Relaxed structures from a DFT study of Co on Mo's site in MoSe2 (P63/mmc)

They can include metastable forms and reference structures, such as a clean host or a free molecule. Learned potentials proposed many of the starting structures, and made any amorphous part.

A periodic cell (CoMo37Se76, charge +2, atomic moments summing to 0.9 μB), relaxed in r2SCAN+rVV10:
114
Lattice="-11.5687 -8.5875 0 -13.2214 5.725 0 -6.6107 0 -13.0926" pbc="T T T"
Se -24.797 -4.755 -11.476
Se -21.484 -4.758 -11.488
Se -14.883 -4.76 -11.484
Se -26.47 -1.902 -11.487
Se -23.159 -1.899 -11.483
Se -19.837 -1.879 -11.488
Se -16.521 -1.878 -11.489
Se -13.213 -1.893 -11.479
Se -9.92 -1.903 -11.501
Se -24.799 0.965 -11.48
Se -21.498 0.951 -11.482
Se -18.175 0.961 -11.483
Se -14.865 0.97 -11.479
Se -11.55 0.964 -11.488
Se -19.835 3.789 -11.496
Se -16.527 3.825 -11.501
Se -16.645 -7.589 -11.375
Se -18.181 -4.758 -11.43
Se -8.141 1.004 -11.369
Mo -14.877 -6.664 -9.819
Co -18.172 -6.504 -9.82
Mo -26.467 -3.803 -9.819
Mo -23.137 -3.803 -9.82
Mo -19.841 -3.773 -9.82
Mo -16.527 -3.772 -9.819
Mo -13.229 -3.805 -9.82
Mo -21.503 -0.953 -9.82
Mo -8.262 -1.022 -9.82
Mo -24.814 -0.945 -9.819
Mo -18.177 -0.94 -9.82
Mo -14.867 -0.941 -9.819
Mo -11.549 -0.937 -9.82
Mo -23.143 1.919 -9.82
Mo -19.837 1.9 -9.82
Mo -16.525 1.924 -9.819
Mo -13.207 1.921 -9.82
Mo -9.922 1.929 -9.822
Mo -18.187 4.703 -9.819
Se -16.646 -7.588 -8.263
Se -8.143 1.003 -8.273
Se -21.483 -4.759 -8.153
Se -18.182 -4.759 -8.209
Se -14.882 -4.759 -8.154
Se -11.577 -4.76 -8.16
Se -26.469 -1.902 -8.151
Se -23.158 -1.899 -8.157
Se -19.837 -1.879 -8.152
Se -13.212 -1.893 -8.161
Se -21.498 0.951 -8.159
Se -18.175 0.961 -8.156
Se -14.864 0.97 -8.16
Se -11.55 0.964 -8.153
Se -13.227 3.832 -8.164
Se -16.521 -1.878 -8.15
Se -9.92 -1.902 -8.14
Se -19.836 3.789 -8.144
Se -16.527 3.825 -8.138
Se -18.177 -6.679 -4.923
Se -14.878 -6.68 -4.933
Se -11.569 -6.678 -4.937
Se -23.137 -3.818 -4.933
Se -19.827 -3.817 -4.931
Se -16.528 -3.817 -4.93
Se -13.223 -3.816 -4.932
Se -9.913 -3.816 -4.932
Se -21.483 -0.952 -4.932
Se -18.178 -0.954 -4.93
Se -14.874 -0.955 -4.931
Se -11.567 -0.953 -4.931
Se -4.957 -0.95 -4.93
Se -8.262 -0.949 -4.931
Se -19.832 1.909 -4.929
Se -16.527 1.909 -4.931
Se -13.22 1.909 -4.931
Se -9.911 1.907 -4.933
Se -14.873 4.77 -4.932
Mo -13.22 -7.632 -3.278
Mo -21.483 -4.77 -3.275
Mo -18.178 -4.771 -3.268
Mo -14.873 -4.772 -3.272
Mo -11.568 -4.77 -3.278
Mo -8.263 -4.771 -3.271
Mo -23.137 -1.907 -3.279
Mo -19.832 -1.908 -3.273
Mo -16.526 -1.908 -3.272
Mo -13.221 -1.908 -3.274
Mo -9.914 -1.907 -3.274
Mo -6.61 -1.907 -3.273
Mo -18.178 0.955 -3.273
Mo -14.873 0.954 -3.274
Mo -11.566 0.955 -3.274
Mo -8.261 0.956 -3.268
Mo -4.956 0.955 -3.267
Mo -16.526 3.818 -3.272
Mo -13.22 3.818 -3.273
Se -14.868 -6.681 -1.612
Se -11.568 -6.678 -1.623
Se -23.136 -3.813 -1.616
Se -19.833 -3.815 -1.615
Se -16.524 -3.817 -1.614
Se -13.218 -3.817 -1.615
Se -9.919 -3.816 -1.615
Se -6.611 -3.817 -1.614
Se -21.488 -0.957 -1.614
Se -18.18 -0.954 -1.614
Se -14.873 -0.954 -1.615
Se -11.568 -0.953 -1.616
Se -8.263 -0.954 -1.614
Se -4.957 -0.955 -1.614
Se -16.526 1.909 -1.615
Se -13.221 1.909 -1.617
Se -9.916 1.911 -1.615
Se -6.609 1.909 -1.608
Se -14.873 4.776 -1.615

A periodic cell (CoMo37Se76, charge -1, atomic moments summing to 3.7 μB), relaxed in r2SCAN+rVV10 with forces of up to 0.18 eV/Å left:
114
Lattice="-11.5687 -8.5875 0 -13.2214 5.725 0 -6.6107 0 -13.0926" pbc="T T T"
Se -24.782 -4.778 -11.476
Se -21.48 -4.768 -11.476
Se -14.893 -4.78 -11.473
Se -26.433 -1.924 -11.49
Se -23.136 -1.907 -11.478
Se -19.835 -1.883 -11.488
Se -16.532 -1.89 -11.489
Se -13.228 -1.915 -11.475
Se -9.931 -1.911 -11.492
Se -24.797 0.949 -11.477
Se -11.571 0.941 -11.492
Se -21.492 0.961 -11.478
Se -18.178 0.962 -11.477
Se -14.869 0.953 -11.48
Se -19.831 3.812 -11.479
Se -16.51 3.808 -11.492
Se -16.557 -7.634 -11.42
Se -18.191 -4.776 -11.431
Se -8.207 0.981 -11.398
Co -18.224 -6.753 -9.82
Mo -14.832 -6.693 -9.819
Mo -26.437 -3.825 -9.819
Mo -23.135 -3.815 -9.819
Mo -19.858 -3.764 -9.819
Mo -16.519 -3.77 -9.819
Mo -13.23 -3.825 -9.819
Mo -24.794 -0.961 -9.819
Mo -14.879 -0.952 -9.819
Mo -11.571 -0.958 -9.819
Mo -8.284 -1.006 -9.82
Mo -21.488 -0.942 -9.819
Mo -18.181 -0.943 -9.819
Mo -23.148 1.913 -9.819
Mo -19.836 1.908 -9.819
Mo -16.515 1.91 -9.819
Mo -13.214 1.897 -9.819
Mo -9.964 1.913 -9.819
Mo -18.152 4.716 -9.819
Se -16.558 -7.633 -8.219
Se -21.48 -4.768 -8.162
Se -18.191 -4.776 -8.207
Se -14.894 -4.78 -8.166
Se -11.576 -4.775 -8.161
Se -23.136 -1.907 -8.16
Se -19.834 -1.884 -8.15
Se -13.229 -1.915 -8.163
Se -21.491 0.961 -8.16
Se -18.178 0.962 -8.161
Se -14.869 0.953 -8.159
Se -8.208 0.981 -8.241
Se -19.831 3.812 -8.16
Se -13.214 3.809 -8.163
Se -26.434 -1.924 -8.148
Se -16.532 -1.89 -8.149
Se -9.93 -1.911 -8.146
Se -11.571 0.941 -8.146
Se -16.51 3.808 -8.147
Se -18.177 -6.678 -4.933
Se -14.875 -6.679 -4.935
Se -11.568 -6.678 -4.933
Se -23.137 -3.816 -4.932
Se -19.83 -3.816 -4.935
Se -16.527 -3.817 -4.936
Se -13.222 -3.817 -4.933
Se -9.916 -3.816 -4.932
Se -21.485 -0.954 -4.932
Se -18.179 -0.954 -4.933
Se -14.873 -0.954 -4.932
Se -11.568 -0.954 -4.932
Se -8.263 -0.952 -4.935
Se -4.957 -0.952 -4.935
Se -19.832 1.908 -4.933
Se -16.526 1.909 -4.932
Se -13.221 1.91 -4.931
Se -9.913 1.909 -4.934
Se -14.872 4.771 -4.932
Mo -13.22 -7.632 -3.274
Mo -21.483 -4.769 -3.273
Mo -18.178 -4.77 -3.274
Mo -14.874 -4.771 -3.273
Mo -11.568 -4.77 -3.272
Mo -8.264 -4.771 -3.272
Mo -23.137 -1.907 -3.272
Mo -19.832 -1.908 -3.273
Mo -16.526 -1.909 -3.274
Mo -13.221 -1.909 -3.272
Mo -9.915 -1.908 -3.273
Mo -6.61 -1.908 -3.274
Mo -18.179 0.955 -3.273
Mo -14.873 0.955 -3.273
Mo -11.567 0.955 -3.274
Mo -8.261 0.956 -3.273
Mo -4.956 0.955 -3.273
Mo -16.526 3.818 -3.273
Mo -13.22 3.818 -3.271
Se -14.871 -6.679 -1.612
Se -11.568 -6.678 -1.613
Se -23.136 -3.815 -1.611
Se -19.831 -3.816 -1.613
Se -16.526 -3.816 -1.613
Se -13.22 -3.817 -1.61
Se -9.917 -3.817 -1.61
Se -6.611 -3.816 -1.613
Se -21.486 -0.955 -1.61
Se -18.179 -0.954 -1.614
Se -14.874 -0.954 -1.613
Se -11.567 -0.954 -1.613
Se -8.262 -0.954 -1.614
Se -4.958 -0.954 -1.614
Se -16.526 1.909 -1.613
Se -13.22 1.909 -1.613
Se -9.915 1.909 -1.614
Se -6.609 1.91 -1.613
Se -14.874 4.774 -1.612

A periodic cell (CoMo37Se76, charge -2, atomic moments summing to 4.5 μB), relaxed in r2SCAN+rVV10:
114
Lattice="-11.5687 -8.5875 0 -13.2214 5.725 0 -6.6107 0 -13.0926" pbc="T T T"
Se -24.775 -4.775 -11.477
Se -21.467 -4.776 -11.472
Se -18.179 -4.764 -11.45
Se -14.887 -4.779 -11.471
Se -26.422 -1.918 -11.487
Se -23.123 -1.908 -11.479
Se -19.828 -1.883 -11.487
Se -16.529 -1.887 -11.487
Se -13.232 -1.915 -11.477
Se -9.934 -1.916 -11.486
Se -24.796 0.947 -11.478
Se -11.58 0.943 -11.487
Se -21.486 0.968 -11.478
Se -18.178 0.972 -11.478
Se -14.872 0.957 -11.482
Se -19.831 3.836 -11.471
Se -16.506 3.814 -11.487
Se -16.524 -7.632 -11.447
Se -8.26 0.956 -11.446
Co -18.175 -6.677 -9.82
Mo -14.825 -6.691 -9.819
Mo -26.427 -3.821 -9.82
Mo -23.125 -3.817 -9.82
Mo -19.842 -3.766 -9.821
Mo -16.514 -3.768 -9.82
Mo -13.226 -3.823 -9.82
Mo -24.778 -0.964 -9.82
Mo -11.579 -0.96 -9.819
Mo -8.296 -0.987 -9.819
Mo -21.477 -0.938 -9.82
Mo -18.177 -0.936 -9.82
Mo -14.879 -0.944 -9.82
Mo -23.149 1.907 -9.82
Mo -19.833 1.92 -9.819
Mo -16.514 1.914 -9.82
Mo -13.222 1.901 -9.819
Mo -9.959 1.898 -9.82
Mo -18.143 4.74 -9.819
Se -16.521 -7.634 -8.189
Se -21.467 -4.776 -8.168
Se -18.179 -4.767 -8.192
Se -14.888 -4.778 -8.168
Se -11.575 -4.778 -8.161
Se -26.422 -1.919 -8.152
Se -23.123 -1.908 -8.161
Se -19.827 -1.884 -8.153
Se -16.529 -1.887 -8.152
Se -13.232 -1.915 -8.162
Se -9.934 -1.916 -8.152
Se -11.581 0.943 -8.152
Se -21.486 0.967 -8.161
Se -18.177 0.972 -8.162
Se -14.872 0.957 -8.157
Se -8.26 0.956 -8.192
Se -19.831 3.835 -8.168
Se -16.506 3.813 -8.151
Se -13.206 3.813 -8.162
Se -18.178 -6.679 -4.936
Se -14.874 -6.679 -4.936
Se -11.568 -6.678 -4.931
Se -23.137 -3.815 -4.932
Se -19.831 -3.817 -4.936
Se -16.527 -3.818 -4.937
Se -13.221 -3.817 -4.932
Se -9.916 -3.817 -4.932
Se -21.485 -0.954 -4.932
Se -18.18 -0.954 -4.933
Se -14.873 -0.955 -4.932
Se -11.568 -0.954 -4.932
Se -8.263 -0.952 -4.937
Se -4.957 -0.952 -4.936
Se -19.832 1.909 -4.933
Se -16.526 1.909 -4.932
Se -13.221 1.91 -4.932
Se -9.914 1.909 -4.936
Se -14.873 4.772 -4.932
Mo -13.222 -7.632 -3.271
Mo -21.484 -4.77 -3.272
Mo -18.179 -4.77 -3.275
Mo -14.873 -4.771 -3.272
Mo -11.568 -4.77 -3.27
Mo -8.263 -4.771 -3.272
Mo -23.136 -1.908 -3.27
Mo -19.832 -1.909 -3.272
Mo -16.526 -1.909 -3.274
Mo -13.22 -1.909 -3.271
Mo -9.914 -1.908 -3.273
Mo -6.61 -1.907 -3.274
Mo -18.179 0.955 -3.273
Mo -14.873 0.955 -3.272
Mo -11.567 0.955 -3.273
Mo -8.263 0.955 -3.275
Mo -4.956 0.955 -3.274
Mo -16.526 3.819 -3.273
Mo -13.22 3.819 -3.271
Se -14.873 -6.679 -1.609
Se -11.569 -6.679 -1.609
Se -23.137 -3.815 -1.608
Se -19.831 -3.817 -1.613
Se -16.526 -3.817 -1.613
Se -13.22 -3.818 -1.608
Se -9.916 -3.816 -1.609
Se -6.611 -3.816 -1.612
Se -21.485 -0.955 -1.608
Se -18.179 -0.955 -1.613
Se -14.874 -0.954 -1.613
Se -11.567 -0.953 -1.612
Se -8.262 -0.953 -1.614
Se -4.958 -0.953 -1.613
Se -16.526 1.909 -1.613
Se -13.22 1.909 -1.612
Se -9.915 1.909 -1.614
Se -6.61 1.909 -1.615
Se -14.874 4.774 -1.609

A periodic cell (CoMo37Se76, atomic moments summing to 0.9 μB), relaxed in r2SCAN+rVV10:
114
Lattice="-11.5687 -8.5875 0 -13.2214 5.725 0 -6.6107 0 -13.0926" pbc="T T T"
Se -24.798 -4.792 -11.473
Se -21.485 -4.783 -11.481
Se -14.89 -4.796 -11.477
Se -26.46 -1.938 -11.493
Se -23.156 -1.929 -11.478
Se -19.837 -1.897 -11.491
Se -16.522 -1.903 -11.488
Se -13.211 -1.926 -11.472
Se -9.907 -1.92 -11.497
Se -24.802 0.935 -11.479
Se -21.506 0.928 -11.477
Se -18.171 0.936 -11.476
Se -14.862 0.939 -11.479
Se -11.549 0.93 -11.496
Se -19.833 3.744 -11.503
Se -16.529 3.795 -11.502
Se -16.648 -7.621 -11.356
Se -18.19 -4.756 -11.44
Se -8.088 1.008 -11.325
Mo -14.86 -6.714 -9.82
Co -18.105 -6.467 -9.82
Mo -26.463 -3.834 -9.82
Mo -23.145 -3.835 -9.82
Mo -19.865 -3.777 -9.82
Mo -16.527 -3.791 -9.82
Mo -13.23 -3.84 -9.82
Mo -8.227 -1.071 -9.82
Mo -24.813 -0.978 -9.82
Mo -21.499 -0.975 -9.82
Mo -18.178 -0.967 -9.82
Mo -14.868 -0.966 -9.82
Mo -11.547 -0.963 -9.82
Mo -23.158 1.898 -9.82
Mo -19.841 1.869 -9.82
Mo -16.512 1.9 -9.82
Mo -13.205 1.88 -9.82
Mo -9.944 1.897 -9.82
Mo -18.207 4.637 -9.82
Se -16.648 -7.621 -8.284
Se -8.089 1.008 -8.316
Se -21.485 -4.782 -8.159
Se -18.19 -4.755 -8.2
Se -14.89 -4.796 -8.164
Se -11.58 -4.79 -8.161
Se -23.156 -1.929 -8.162
Se -16.522 -1.904 -8.152
Se -13.211 -1.926 -8.167
Se -21.506 0.928 -8.163
Se -18.171 0.936 -8.164
Se -14.862 0.939 -8.16
Se -13.23 3.796 -8.167
Se -26.46 -1.938 -8.147
Se -19.837 -1.897 -8.15
Se -9.907 -1.921 -8.143
Se -11.549 0.93 -8.144
Se -19.832 3.744 -8.137
Se -16.529 3.796 -8.138
Se -18.178 -6.678 -4.928
Se -14.877 -6.681 -4.935
Se -11.568 -6.678 -4.936
Se -23.138 -3.818 -4.932
Se -19.831 -3.817 -4.932
Se -16.528 -3.817 -4.932
Se -13.223 -3.817 -4.934
Se -9.914 -3.816 -4.933
Se -21.484 -0.954 -4.932
Se -18.179 -0.954 -4.93
Se -14.874 -0.954 -4.933
Se -11.568 -0.954 -4.934
Se -4.957 -0.95 -4.933
Se -8.262 -0.949 -4.935
Se -19.832 1.906 -4.931
Se -16.527 1.909 -4.931
Se -13.221 1.91 -4.932
Se -9.912 1.908 -4.935
Se -14.873 4.77 -4.932
Mo -13.22 -7.632 -3.277
Mo -21.484 -4.77 -3.273
Mo -18.178 -4.771 -3.27
Mo -14.873 -4.772 -3.273
Mo -11.568 -4.77 -3.276
Mo -8.264 -4.771 -3.271
Mo -23.137 -1.907 -3.275
Mo -19.832 -1.908 -3.271
Mo -16.526 -1.908 -3.272
Mo -13.221 -1.908 -3.274
Mo -9.914 -1.907 -3.276
Mo -6.61 -1.907 -3.276
Mo -18.179 0.955 -3.272
Mo -14.874 0.954 -3.273
Mo -11.567 0.955 -3.275
Mo -8.261 0.956 -3.271
Mo -4.957 0.955 -3.27
Mo -16.526 3.818 -3.273
Mo -13.221 3.818 -3.27
Se -14.869 -6.68 -1.612
Se -11.569 -6.677 -1.619
Se -23.137 -3.813 -1.612
Se -19.832 -3.817 -1.613
Se -16.525 -3.817 -1.613
Se -13.22 -3.817 -1.615
Se -9.918 -3.815 -1.614
Se -6.611 -3.815 -1.614
Se -21.488 -0.956 -1.61
Se -18.179 -0.954 -1.613
Se -14.873 -0.954 -1.614
Se -11.567 -0.953 -1.616
Se -8.262 -0.954 -1.615
Se -4.958 -0.955 -1.614
Se -16.526 1.909 -1.613
Se -13.22 1.906 -1.614
Se -9.916 1.909 -1.614
Se -6.609 1.909 -1.61
Se -14.874 4.777 -1.612

A periodic cell (CoMo37Se76, charge +1), relaxed in r2SCAN+rVV10:
114
Lattice="-11.5687 -8.5875 0 -13.2214 5.725 0 -6.6107 0 -13.0926" pbc="T T T"
Se -24.791 -4.768 -11.474
Se -21.47 -4.773 -11.482
Se -14.889 -4.773 -11.48
Se -26.483 -1.917 -11.484
Se -23.161 -1.912 -11.481
Se -19.836 -1.876 -11.486
Se -16.51 -1.871 -11.489
Se -13.202 -1.905 -11.476
Se -9.904 -1.915 -11.499
Se -24.803 0.95 -11.48
Se -21.503 0.939 -11.478
Se -11.527 0.95 -11.484
Se -18.161 0.952 -11.48
Se -14.848 0.964 -11.479
Se -19.829 3.744 -11.507
Se -16.533 3.816 -11.5
Se -16.687 -7.599 -11.355
Se -18.174 -4.722 -11.441
Se -8.101 0.982 -11.351
Mo -14.894 -6.682 -9.82
Co -18.175 -6.426 -9.819
Mo -26.468 -3.816 -9.82
Mo -23.133 -3.816 -9.82
Mo -19.831 -3.768 -9.82
Mo -16.525 -3.762 -9.82
Mo -13.23 -3.82 -9.82
Mo -8.22 -1.072 -9.82
Mo -24.822 -0.959 -9.82
Mo -21.508 -0.963 -9.82
Mo -11.537 -0.952 -9.82
Mo -18.169 -0.945 -9.82
Mo -14.855 -0.945 -9.819
Mo -23.154 1.907 -9.82
Mo -19.832 1.875 -9.82
Mo -16.507 1.917 -9.82
Mo -13.191 1.908 -9.82
Mo -9.896 1.91 -9.821
Mo -18.221 4.656 -9.82
Se -16.688 -7.599 -8.286
Se -8.102 0.982 -8.29
Se -21.47 -4.773 -8.159
Se -14.888 -4.774 -8.16
Se -11.581 -4.775 -8.16
Se -18.175 -4.723 -8.198
Se -26.483 -1.917 -8.155
Se -23.161 -1.912 -8.16
Se -19.837 -1.877 -8.154
Se -13.202 -1.905 -8.164
Se -21.502 0.939 -8.163
Se -18.161 0.953 -8.159
Se -14.847 0.965 -8.161
Se -11.527 0.95 -8.156
Se -13.222 3.82 -8.167
Se -16.51 -1.871 -8.15
Se -9.904 -1.915 -8.141
Se -19.828 3.744 -8.133
Se -16.533 3.816 -8.14
Se -18.177 -6.679 -4.924
Se -14.878 -6.682 -4.934
Se -11.569 -6.68 -4.939
Se -23.136 -3.821 -4.934
Se -19.827 -3.818 -4.93
Se -16.527 -3.818 -4.929
Se -13.223 -3.818 -4.934
Se -9.912 -3.817 -4.934
Se -21.482 -0.955 -4.933
Se -18.178 -0.956 -4.929
Se -14.874 -0.956 -4.932
Se -11.567 -0.955 -4.933
Se -8.26 -0.95 -4.932
Se -4.957 -0.951 -4.932
Se -19.831 1.905 -4.931
Se -16.526 1.907 -4.932
Se -13.219 1.907 -4.932
Se -9.909 1.905 -4.933
Se -14.872 4.768 -4.934
Mo -13.219 -7.634 -3.279
Mo -21.482 -4.771 -3.274
Mo -18.177 -4.772 -3.267
Mo -14.871 -4.773 -3.273
Mo -11.567 -4.771 -3.279
Mo -8.262 -4.773 -3.272
Mo -23.137 -1.909 -3.279
Mo -19.831 -1.909 -3.272
Mo -16.524 -1.909 -3.271
Mo -13.219 -1.909 -3.274
Mo -9.913 -1.908 -3.275
Mo -6.609 -1.909 -3.274
Mo -18.177 0.953 -3.272
Mo -14.872 0.953 -3.274
Mo -11.565 0.954 -3.274
Mo -8.259 0.955 -3.268
Mo -4.955 0.954 -3.268
Mo -16.525 3.817 -3.274
Mo -13.219 3.816 -3.273
Se -14.867 -6.683 -1.612
Se -11.568 -6.679 -1.624
Se -23.137 -3.814 -1.615
Se -19.833 -3.817 -1.613
Se -16.522 -3.818 -1.612
Se -13.217 -3.818 -1.616
Se -9.918 -3.817 -1.616
Se -6.61 -3.818 -1.614
Se -21.489 -0.959 -1.613
Se -18.179 -0.955 -1.613
Se -14.872 -0.955 -1.614
Se -11.566 -0.955 -1.617
Se -8.261 -0.957 -1.614
Se -4.957 -0.957 -1.614
Se -16.525 1.907 -1.615
Se -13.22 1.905 -1.616
Se -9.916 1.908 -1.614
Se -6.608 1.907 -1.608
Se -14.872 4.774 -1.616

A periodic cell (CoMo17Se36, charge +2, net moment 1 μB), relaxed in HSE06:
54
Lattice="9.916 0 0 4.958 8.5875 0 0 0 13.0926" pbc="T T T"
Se 4.956 0.946 1.619
Se 3.293 3.795 1.641
Se 6.623 3.802 1.636
Se 4.957 6.635 1.616
Se 8.278 6.698 1.596
Se 11.557 6.695 1.61
Se 1.556 0.961 1.745
Se 8.374 0.986 1.749
Se 9.904 3.846 1.668
Mo 3.331 1.891 3.279
Mo 6.571 1.901 3.276
Co 9.933 2.075 3.27
Mo 4.955 4.747 3.275
Mo 8.256 4.83 3.273
Mo 11.561 4.809 3.273
Mo 6.615 7.526 3.271
Mo 13.222 7.543 3.269
Mo 9.912 7.645 3.274
Se 1.55 0.963 4.805
Se 8.378 0.986 4.796
Se 4.956 0.945 4.931
Se 3.29 3.801 4.91
Se 6.627 3.804 4.913
Se 9.904 3.845 4.873
Se 4.956 6.636 4.929
Se 11.559 6.697 4.935
Se 8.277 6.698 4.951
Se 3.304 1.902 8.187
Se 6.611 1.901 8.188
Se 9.916 1.905 8.189
Se 4.958 4.765 8.191
Se 8.265 4.768 8.187
Se 11.567 4.767 8.186
Se 6.61 7.631 8.188
Se 9.916 7.633 8.19
Se 13.223 7.63 8.187
Mo 1.655 0.956 9.822
Mo 4.962 0.957 9.822
Mo 8.269 0.955 9.82
Mo 3.308 3.816 9.82
Mo 6.617 3.815 9.819
Mo 9.92 3.819 9.819
Mo 4.963 6.682 9.822
Mo 8.268 6.681 9.82
Mo 11.573 6.681 9.819
Se 4.958 4.766 11.45
Se 3.302 1.905 11.456
Se 6.613 1.904 11.455
Se 9.915 1.907 11.451
Se 8.264 4.769 11.452
Se 11.566 4.77 11.452
Se 6.61 7.633 11.454
Se 9.916 7.631 11.451
Se 13.22 7.632 11.454

A periodic cell (CoMo17Se36, charge +1), relaxed in HSE06 with forces of up to 0.15 eV/Å left:
54
Lattice="9.916 0 0 4.958 8.5875 0 0 0 13.0926" pbc="T T T"
Se 4.955 0.956 1.626
Se 3.28 3.792 1.641
Se 6.635 3.801 1.637
Se 4.953 6.611 1.604
Se 8.267 6.71 1.59
Se 11.559 6.701 1.618
Se 9.898 3.849 1.682
Se 1.521 0.962 1.763
Se 8.435 1 1.78
Mo 3.31 1.886 3.274
Mo 6.592 1.904 3.273
Co 9.966 2.118 3.274
Mo 4.954 4.735 3.274
Mo 11.551 4.806 3.273
Mo 8.248 4.855 3.274
Mo 6.577 7.487 3.274
Mo 13.257 7.522 3.272
Mo 9.903 7.651 3.274
Se 1.522 0.962 4.786
Se 8.434 0.999 4.766
Se 4.956 0.955 4.921
Se 3.28 3.792 4.906
Se 6.635 3.8 4.91
Se 9.899 3.851 4.865
Se 4.952 6.61 4.942
Se 11.561 6.701 4.928
Se 8.267 6.71 4.958
Se 3.302 1.903 8.184
Se 6.612 1.903 8.184
Se 9.916 1.906 8.186
Se 4.957 4.763 8.188
Se 8.262 4.767 8.186
Se 11.568 4.767 8.185
Se 6.609 7.632 8.186
Se 9.916 7.633 8.188
Se 13.222 7.631 8.185
Mo 1.654 0.956 9.821
Mo 4.961 0.957 9.82
Mo 8.268 0.955 9.82
Mo 3.307 3.814 9.82
Mo 6.615 3.814 9.821
Mo 9.919 3.817 9.82
Mo 4.961 6.679 9.82
Mo 8.266 6.681 9.82
Mo 11.574 6.68 9.82
Se 3.303 1.904 11.457
Se 6.612 1.903 11.457
Se 9.915 1.906 11.455
Se 4.956 4.763 11.453
Se 8.263 4.767 11.454
Se 11.567 4.767 11.455
Se 6.609 7.631 11.456
Se 9.918 7.632 11.453
Se 13.222 7.63 11.456

A periodic cell (CoMo17Se36, net moment 1 μB), relaxed in HSE06 with forces of up to 0.12 eV/Å left:
54
Lattice="9.916 0 0 4.958 8.5875 0 0 0 13.0926" pbc="T T T"
Se 4.963 0.942 1.607
Se 3.274 3.792 1.649
Se 6.612 3.811 1.644
Se 4.954 6.632 1.62
Se 8.276 6.706 1.604
Se 11.558 6.697 1.61
Se 1.578 0.94 1.734
Se 9.88 3.838 1.689
Se 8.412 1.01 1.786
Mo 3.332 1.868 3.274
Mo 6.55 1.911 3.275
Co 10.028 2.08 3.274
Mo 4.942 4.747 3.274
Mo 11.549 4.813 3.274
Mo 8.23 4.854 3.274
Mo 6.607 7.521 3.273
Mo 13.231 7.53 3.273
Mo 9.915 7.652 3.274
Se 1.577 0.939 4.813
Se 8.412 1.009 4.761
Se 4.962 0.941 4.941
Se 3.274 3.792 4.899
Se 6.612 3.811 4.904
Se 9.88 3.838 4.859
Se 4.955 6.632 4.926
Se 8.276 6.706 4.944
Se 11.559 6.697 4.937
Se 3.302 1.904 8.183
Se 6.611 1.905 8.183
Se 9.914 1.907 8.185
Se 4.955 4.765 8.186
Se 8.261 4.769 8.185
Se 11.567 4.768 8.184
Se 6.608 7.632 8.184
Se 9.916 7.632 8.186
Se 13.221 7.632 8.183
Mo 1.653 0.956 9.82
Mo 4.961 0.956 9.82
Mo 8.267 0.956 9.82
Mo 3.305 3.815 9.82
Mo 6.613 3.816 9.82
Mo 9.918 3.818 9.82
Mo 4.96 6.68 9.82
Mo 8.265 6.681 9.82
Mo 11.573 6.68 9.82
Se 3.302 1.904 11.458
Se 6.611 1.904 11.458
Se 9.914 1.906 11.456
Se 4.955 4.765 11.455
Se 8.261 4.768 11.456
Se 11.566 4.768 11.457
Se 6.608 7.632 11.456
Se 9.916 7.632 11.454
Se 13.221 7.632 11.457

A periodic cell (CoMo17Se36, charge -1, net moment 4 μB), relaxed in HSE06:
54
Lattice="9.916 0 0 4.958 8.5875 0 0 0 13.0926" pbc="T T T"
Se 4.973 0.938 1.599
Se 6.617 3.817 1.647
Se 4.959 6.662 1.633
Se 8.277 6.703 1.6
Se 11.563 6.712 1.606
Se 1.652 0.938 1.679
Se 8.318 0.984 1.706
Se 3.267 3.797 1.658
Se 9.904 3.853 1.664
Mo 3.363 1.857 3.269
Mo 6.569 1.898 3.271
Co 9.877 1.85 3.27
Mo 4.947 4.76 3.27
Mo 8.239 4.855 3.269
Mo 11.55 4.853 3.27
Mo 6.635 7.558 3.27
Mo 9.917 7.644 3.27
Mo 13.216 7.59 3.269
Se 8.318 0.984 4.834
Se 1.651 0.937 4.86
Se 4.971 0.936 4.941
Se 3.267 3.797 4.882
Se 6.618 3.817 4.893
Se 9.905 3.853 4.876
Se 4.958 6.662 4.906
Se 8.278 6.702 4.94
Se 11.565 6.712 4.933
Se 3.305 1.91 8.177
Se 6.613 1.91 8.179
Se 9.918 1.912 8.178
Se 4.958 4.771 8.178
Se 8.265 4.772 8.178
Se 11.568 4.772 8.176
Se 6.611 7.635 8.178
Se 9.918 7.636 8.181
Se 13.224 7.636 8.178
Mo 1.657 0.959 9.816
Mo 4.962 0.961 9.816
Mo 8.271 0.961 9.816
Mo 3.308 3.821 9.816
Mo 6.615 3.822 9.816
Mo 9.921 3.823 9.816
Mo 4.963 6.683 9.816
Mo 8.267 6.683 9.816
Mo 11.575 6.683 9.816
Se 3.305 1.909 11.455
Se 6.614 1.909 11.454
Se 9.919 1.911 11.454
Se 4.958 4.771 11.453
Se 8.264 4.771 11.454
Se 11.569 4.772 11.455
Se 6.611 7.635 11.453
Se 9.918 7.634 11.451
Se 13.224 7.636 11.453
